{"formula": "CoScZnZr", "sg": "P4mm", "case": "+4.5% shear deformation between [001] and [100]", "xc": "PET-OMat-S (machine-learned potential)", "lowest optical phonon at the zone centre (negative if imaginary) [cm⁻¹]": 113.5}
{"formula": "Zr3GeO8", "sg": "P-43m", "expt.": "Zr3GeO8 (I-42m): volume 10.91 Å³/atom (diffraction)", "xc": "DFT-LDA", "volume [Å³ per atom]": 10.5}
{"formula": "MgCo2P2", "sg": "I4/mmm", "xc": "SevenNet-l3i5 (machine-learned potential)", "formation energy [eV per atom]": -0.70}
{"formula": "As2BiGd3", "sg": "P-3m1", "xc": "PBEsol+U+SOC", "net magnetic moment [μB per atom]": 3.50}
{"formula": "AsRh2SbTi2", "sg": "P-4m2", "xc": "GGA-PBEsol", "calculated band gap [eV]": 0.75}
{"formula": "pyrochlore Lu2O7Ti2", "sg": "Fd-3m", "case": "-0.5% uniaxial strain parallel to [001]", "xc": "r²SCAN", "energy relative to the unstrained cell [meV/atom]": 0.282, "uniaxial stress, positive in tension [GPa]": -1.589}
{"formula": "Fe4Al3", "sg": "I4/mmm", "case": "+1.5% uniaxial strain along [001]", "xc": "HSE", "net magnetic moment [μB per atom]": 1.55}
{"formula": "Ta3TiV2Cu2", "sg": "Pmm2", "xc": "BEEF-vdW", "density of states within about 0.4 eV of the Fermi level [states/eV per atom]": 1.177, "spin polarisation near the Fermi level [%]": 4.91, "largest spin moment on one atom [μB]": 0.386, "energy of mixing from Ti2VCu and Ta2VCu in the P42/mmc structure [meV/atom]": -11.64}
{"formula": "Ag2As4Ba3Cd2", "sg": "P-3m1", "case": "lattice parameters set to Ba3Au2Cd2As4 values", "xc": "MVS", "calculated band gap [eV]": 0.65}
{"formula": "GePtTi", "sg": "P-6m2", "xc": "DFT-LDA", "density of states within about 0.2 eV of the Fermi level [states/eV per atom]": 0.541, "mean Fermi velocity [10⁵ m/s]": 2.798, "Drude plasma energy (mean over directions) [eV]": 2.827, "Drude plasma energy (in the basal plane) [eV]": 2.437, "Drude plasma energy (along c) [eV]": 3.478, "resistivity times mean free path, ρλ (mean over directions) [10⁻¹⁶ Ω m²]": 20.22}
{"formula": "Au6CdPd", "sg": "I4/mmm", "xc": "GGA-PBEsol", "lowest optical phonon at the zone centre (negative if imaginary) [cm⁻¹]": 56.71}
{"formula": "C4Nb3Si2Ti3", "sg": "P3m1", "xc": "GGA-PBEsol", "bulk modulus [GPa]": 217}
{"formula": "BaBiO2I", "sg": "I4mm", "xc": "GGA-PBEsol", "elastic Debye temperature [K]": 205.8}
{"formula": "IrO4Pd", "sg": "Cmmm", "case": "+0.75% (001) biaxial strain", "xc": "GGA-PBEsol", "net magnetic moment [μB per atom]": 0.11}
{"formula": "HgMg4O6Zn", "sg": "C2/m", "xc": "r²SCAN", "mean electron effective mass [electron masses]": 0.30}
{"formula": "LuHAt2", "sg": "P63/mmc", "xc": "TASK", "calculated smallest direct gap [eV]": 4.023}
{"formula": "Sr2Zn3Al", "sg": "Cm", "xc": "GGA-PBEsol", "lattice constant a [Å]": 10.81, "lattice constant b [Å]": 4.635, "lattice constant c [Å]": 7.685, "density [g/cm³]": 4.763, "mean distance to the nearest neighbour [Å]": 2.843, "β of the conventional cell [°]": 133.8}
{"formula": "KLaO6Ti2", "sg": "C2/m", "xc": "PBEsol+DMFT", "calculated band gap [eV]": 4.92}
{"formula": "K5NaO2Po", "sg": "P4/mmm", "xc": "optB88-vdW", "calculated band gap [eV]": 0.67}
{"formula": "Ag4Pb2S2Te3Se", "sg": "P1", "xc": "PET-OMat-S (machine-learned potential)", "remark": "without LO-TO splitting", "highest zone-center phonon frequency [cm⁻¹]": 217}
{"formula": "Al5As2Sb3", "sg": "I-4m2", "xc": "PET-OMAD-S+D3(BJ) (machine-learned potential)", "bulk modulus [GPa]": 61}
{"formula": "HfO8P2Sr", "sg": "P-3", "xc": "HISS+SOC", "calculated smallest direct gap [eV]": 7.085, "hole mass (harmonic mean over directions) [m_e]": 2.000, "shear modulus (Hill average) [GPa]": 45.90, "Young's modulus (Hill average) [GPa]": 114.6, "elastic constant C11 [GPa]": 185.3, "elastic constant C12 [GPa]": 88.11}
{"formula": "Pd2In3", "sg": "P-3m1", "case": "-0.8% biaxial strain in the (0001) plane", "xc": "r²SCAN", "density of states within about 0.2 eV of the Fermi level [states/eV per atom]": 0.272}
{"formula": "AlLaSn", "sg": "P6_3/mmc", "xc": "SevenNet-0 (machine-learned potential)", "volume [Å³ per atom]": 27.0}
{"formula": "GaTi3Zn2", "sg": "P4/mmm", "xc": "HSE", "density of states within about 0.2 eV of the Fermi level [states/eV per atom]": 0.685, "elastic constant C11 [GPa]": 121.7, "elastic constant C12 [GPa]": 142.1, "elastic constant C13 [GPa]": 97.48, "elastic constant C33 [GPa]": 154.6, "elastic constant C44 [GPa]": 98.92}
{"formula": "Co2NbTi8V", "sg": "I4/mmm", "case": "+3% biaxial (001) strain at constant perpendicular cell length", "xc": "GGA-PBEsol", "calculated band gap [eV]": 0.00}
{"formula": "Pb4Se3S", "sg": "Cm", "xc": "PET-OMat-S (machine-learned potential)", "shear modulus (Hill average) [GPa]": 3.79, "Young's modulus (Hill average) [GPa]": 9.73, "Poisson's ratio (Hill average)": 0.282, "longitudinal speed of sound in a polycrystal [km/s]": 1.489, "transverse speed of sound in a polycrystal [km/s]": 0.820, "elastic Debye temperature [K]": 79.29}
{"formula": "ZrTe2", "sg": "C2/m", "xc": "r²SCAN", "volume [Å³ per atom]": 32.0}
{"formula": "O4SiTi", "sg": "I-4", "xc": "MS-B86bl", "volume [Å³ per atom]": 20.8}
{"formula": "SnCdS2", "sg": "P3m1", "case": "on the lattice of SnHgS2", "xc": "rSCAN", "density of states within about 0.2 eV of the Fermi level [states/eV per atom]": 0.246}
{"formula": "Cl6HfLi2", "sg": "R-3", "case": "-3% axial strain along [11-20] at fixed cross-section", "xc": "r2SCAN+D3(BJ)", "remark": "without LO-TO splitting", "highest zone-center phonon frequency [cm⁻¹]": 345}
{"formula": "Al2Na2SSe2Te", "sg": "C2", "case": "lattice parameters set to Ag2Al2STeSe2 values", "xc": "HSE", "calculated smallest direct gap [eV]": 3.939}